ordered Cd0.25Zn0.75S (P3m1, #156) by PET-OMat-S+D3(BJ) (machine-learned potential) → volume 20.8 Å³ per atom
ordered W0.5Mo0.5O3 (P4/n, #85), biaxial ε∥ = -1.2%, (001) plane by PET-MAD-S 1.6 (machine-learned potential) → volume 13.5 Å³ per atom
KLaHf2O6 (P4/mmm) by DFT-r2SCAN → volume 13.7 Å³ per atom
lead(IV) sulfide (PbS2) (I4/mcm, #140) by SevenNet-l3i5 (machine-learned potential) → volume 24.3 Å³ per atom
VCo2NiSi2 (vanadium cobalt nickel silicide) (P2_1/m, #11), uniaxial strain ε = +0.5% along [001] by PET-OMat-S (machine-learned potential) → volume 11.6 Å³ per atom
Zn2CdHgSe4 (zinc cadmium mercury selenide) (P-42m, #111) by PET-OMat-S (machine-learned potential) → volume 26.8 Å³ per atom
NaCl-type tin telluride by DFT-r2SCAN → volume 32.2 Å³ per atom [experimental value: volume = 31.55 Å³/atom (diffraction)]
Li2IrWO6 (lithium iridium tungsten oxide) (R-3, #148) by PET-OMat-S (machine-learned potential) → volume 10.4 Å³ per atom